| compound | symmetry | case | observed | method | remark | calculated band-gap energy [eV] |
|---|---|---|---|---|---|---|
| tetragonal Sr3YZn4 (110) | P4/mmm | 7.9 Å film | - | HISS | - | 0.00 |
| orthorhombic SrN6 | Fddd | - | - | TPSS | - | 3.98 |
| tetragonal CaAl2Se4 (100) | I422 | 14.9 Å film | - | HSE06 | - | 3.69 |
| orthorhombic RuB2 (100) | - | 8.6 Å film | bulk RuB2 (Pmmn): band gap 0 eV (a metal, no gap) | PBEsol | - | 0.00 |
| orthorhombic TlGaO2 (010) | Ima2 | 4.0 Å film | - | HSE06 | - | 3.23 |
| hexagonal LaAuGe (11-20) | P-6m2 | 6.6 Å film | - | r2SCAN | - | 0.00 |
| Zr6SiSb2 | P-62m | - | - | r2SCAN+SOC | - | 0.00 |
| tetragonal ScZr4N5 (110) | I4/m | 10.1 Å film | - | HSE06 | - | 0.00 |
| tetragonal FrCdP | P4/nmm | - | - | N12-SX | - | 0.85 |
| K2VBr6 | Fm-3m | (111) surface, 17.6 Å film | - | HSE06 | doubtful | 1.61 |
| orthorhombic K2TlCl3 | Immm | - | - | HSE06 | - | 4.91 |
| orthorhombic NpSi (001) | Cmcm | 6.8 Å film | - | HSE06 | - | 0.00 |
| trigonal InAl3As4 (11-20) | P3m1 | 8.2 Å film | - | LDA | - | 1.61 |
| LaYCd6 | P4/mmm | - | - | r2SCAN | - | 0.00 |
| cubic ReAl12 (001) | Im-3 | 7.5 Å film | - | HSE06 | - | 0.00 |
| GaTaO4 | Pbcn | (010) surface, 17.4 Å film | bulk GaTaO4 (P2/c): band gap 4.61 eV (powder, diffuse reflectance) | r2SCAN | - | 3.53 |
| Ti6N2O | P-31m | (10-10) surface, 4.5 Å film | - | HISS | - | 0.00 |
| trigonal PdPtSb2 | P-3m1 | - | - | HSE06 | - | 0.00 |
| monoclinic TlCu3Se2 | C2/m | - | - | LDA | doubtful: the gap is so narrow that the bands may be crossed or inverted | 0.11 |
| HfV2WN2 | P4mm | (110) surface, 4.3 Å film | - | PBEsol+DMFT | - | 0.00 |
| monoclinic Sc2Se3 (100) | P2_1/m | 13.0 Å film | bulk Sc2Se3 (Fddd): band gap 2.13 eV | HSE06 | - | 1.78 |
| triclinic Ti2TaNb3 (100) | P-1 | 10.4 Å film | - | HSE06 | - | 0.00 |
| orthorhombic ScCuSnS3 (110) | Cmc2_1 | 7.2 Å film | - | r2SCAN+SOC | - | 1.43 |
| Ni2SnSb | P-6m2 | (11-20) surface, 7.8 Å film | - | HSE06 | - | 0.00 |